{"formula": "scheelite-type WBaO4", "sg": "I4_1/a", "case": "Gd_Ba, 25% Gd substitution", "xc": "HSE12s", "remark": "doubtful: the cells may differ in a second way, such as a distortion that only some of them made, so their differences needn't come from the stated change", "calculated widest gap near the Fermi level [eV]": 3.837, "calculated gap between filled and empty levels [eV]": 1.462}
{"formula": "gallium aluminum phosphide (Ga5AlP6)", "sg": "P-4m2", "case": "Si_Ga (site 3 of 3), on 1 of 20 sublattice sites", "xc": "DFT-HSE06", "calculated widest gap near the Fermi level [eV]": 1.869, "calculated gap between filled and empty levels [eV]": 0.000}
{"formula": "Ga5InP4As2", "sg": "C222", "case": "Si_As, on 1 of 4 sublattice sites", "xc": "DFT-HSE06", "calculated widest gap near the Fermi level [eV]": 1.539, "calculated gap between filled and empty levels [eV]": 0.000}
{"formula": "cesium cadmium nickel fluoride (Cs2CdNiF6)", "sg": "Fm-3m", "xc": "DD-r2SCANH", "remark": "not the ground state", "calculated widest gap near the Fermi level [eV]": 7.982, "calculated gap between filled and empty levels [eV]": 7.982, "largest spin moment on one atom [μB]": 1.851}
{"formula": "silver zinc aluminum oxide (AgZn2AlO4)", "sg": "I-42m", "case": "N_O, on 1 of 20 sublattice sites", "xc": "DFT-HSE06", "calculated widest gap near the Fermi level [eV]": 1.755, "calculated gap between filled and empty levels [eV]": 1.755, "net spin moment of the cell [μB]": 1, "largest spin moment on one atom [μB]": 0.444}
{"formula": "zincblende ZnSe", "sg": "F-43m", "xc": "N12-SX", "calculated widest gap near the Fermi level [eV]": 2.492, "calculated gap between filled and empty levels [eV]": 2.492, "experiment": "band gap = 2.58 eV (sphalerite, at Γ)"}
{"formula": "Pt2S3Se", "sg": "Pm", "xc": "TASK", "calculated widest gap near the Fermi level [eV]": 0.669, "calculated gap between filled and empty levels [eV]": 0.669}
{"formula": "zirconium nickel bismuth antimonide (Zr3Ni4Bi2Sb2)", "sg": "Fmm2", "case": "Ta_Zr (site 2 of 2), on 1 of 9 sublattice sites", "xc": "DFT-HSE06", "calculated widest gap near the Fermi level [eV]": 0.623, "calculated gap between filled and empty levels [eV]": 0.000}
{"formula": "indium aluminum nitride (In3Al5N8)", "sg": "Cm", "xc": "DFT-HSE06", "calculated widest gap near the Fermi level [eV]": 2.829, "calculated gap between filled and empty levels [eV]": 2.829}
{"formula": "bismuth sulfide (BiS2)", "sg": "C2/m", "case": "Te_S (site 4 of 4), on 1 of 24 sublattice sites", "xc": "DFT (LDA)", "calculated widest gap near the Fermi level [eV]": 0.887, "calculated gap between filled and empty levels [eV]": 0.887, "experiment": "BiS2 (monoclinic high-pressure phase, C2/m): band gap = 1.1 eV (powder, UV-Vis-NIR spectroscopy)"}
{"formula": "Mg6MnO8", "sg": "Fm-3m", "xc": "mBJ", "calculated widest gap near the Fermi level [eV]": 4.155, "calculated gap between filled and empty levels [eV]": 4.155}
{"formula": "Fr3TeSe", "sg": "P3", "case": "Sb_Se, on 1 of 6 sublattice sites", "xc": "SCAN0", "remark": "doubtful", "calculated widest gap near the Fermi level [eV]": 1.714}
{"formula": "silver bismuth indium sulfide (Ag2BiInS4)", "sg": "Pmn2_1", "case": "Cl_S (site 2 of 3), 6.25% Cl substitution", "xc": "TASK", "calculated widest gap near the Fermi level [eV]": 0.903, "calculated gap between filled and empty levels [eV]": 0.000}
{"formula": "ScIn2Ga2N5", "sg": "R3m", "case": "neutral O interstitial, 30-atom cell", "xc": "DFT-HSE06", "calculated widest gap near the Fermi level [eV]": 1.851, "calculated gap between filled and empty levels [eV]": 1.851}
{"formula": "calcium gold zinc arsenide (Ca2AuZn2As3)", "sg": "P6_3/mmc", "case": "Sb_As (3-fold site), on 1 of 18 sublattice sites", "xc": "revPBE0", "calculated widest gap near the Fermi level [eV]": 0.257, "calculated gap between filled and empty levels [eV]": 0.257}
{"formula": "scandium gallium aluminum nitride (Sc2GaAlN4)", "sg": "Pm", "case": "neutral Sc_Al, supercell size: 32 atoms", "xc": "DFT-HSE06", "calculated widest gap near the Fermi level [eV]": 3.782, "calculated gap between filled and empty levels [eV]": 3.782}